tetragonal BaCuZrO₄ [No. 107], at 8 gigapascals by GGA-PBEsol => volume 12.7 Å³ per atom
rhombohedral bismuth scandium oxide [No. 161] by GGA-PBEsol => volume 13.5 Å³ per atom; vs experiment: BiScO3 (C2): volume 13.73 Å³/atom (diffraction)
Nb4SSe7 [P3m1] by r²SCAN (remark: doubtful: it includes the strain energy of another functional's geometry) => formation energy -1.00 eV per atom
orthorhombic ordered RuP₀.₅As₀.₅ [No. 26], [010]–[001] shear strain: +2.25% by PET-MAD-S 1.6 (machine-learned potential) => energy relative to the unstrained cell 1.794 meV/atom, shear stress 1.706 GPa
hexagonal WCo [No. 187] by LDA => formation energy 0.18 eV per atom
NiSi2 [Fm-3m] by LDA => elastic constant C44 78.88 GPa
orthorhombic WNbO₄ [No. 47] by GGA-PBE => density 8.100 g/cm³, mean distance to the nearest neighbour 2.008 Å, lattice constant a 2.802 Å, lattice constant b 7.051 Å, lattice constant c 7.071 Å, mean distance from the Nb site to its 6 nearest neighbours 2.060 Å
tetragonal RbScCuN₂ [No. 115] by LDA => density of states within about 0.2 eV of the Fermi level 0.688 states/eV per atom
InBBi2 [R3m] by LDA => formation energy 0.58 eV per atom
Sc3AlO6 [R3] by GGA-PBE (remark: doubtful) => hole mass (harmonic mean over directions) 1.354 m_e
monoclinic Hg₂P₃Cl [No. 15], uniaxially strained by +1.6% along [100] by GGA-PBEsol => lattice constant a 7.983 Å, lattice constant b 8.741 Å, lattice constant c 7.553 Å, density 6.749 g/cm³, mean distance to the nearest neighbour 2.418 Å, shortest distance from Hg to its first shell of neighbours 2.460 Å; vs experiment: Hg2P3Cl (C2/c): a = 7.834, b = 8.844 Å (crystal structure refinement, on the paper's own axes)
rhombohedral europous carbonate [No. 160], at 12 gigapascals by HSE => largest spin moment on one atom 6.724 μB
tetragonal TiWRuCu [No. 99] by PET-OMat-S (machine-learned potential) => elastic constant C44 111.3 GPa, Poisson's ratio (Hill average) 0.319, longitudinal speed of sound in a polycrystal 5.165 km/s, transverse speed of sound in a polycrystal 2.663 km/s, elastic Debye temperature 363.3 K
rock-salt caesium chloride [No. 225] by PBEsol+D3 => volume 40.7 Å³ per atom; vs experiment: volume 43.24 Å³/atom (diffraction)
hexagonal AlBNP [No. 187] by PBE+D3(BJ) => elastic constant C44 9.18 GPa, Poisson's ratio (Hill average) 0.254
trigonal SnPt₂S₆ [No. 164], (0001) biaxial strain, ε = +2% by HSE => theoretical band gap 0.74 eV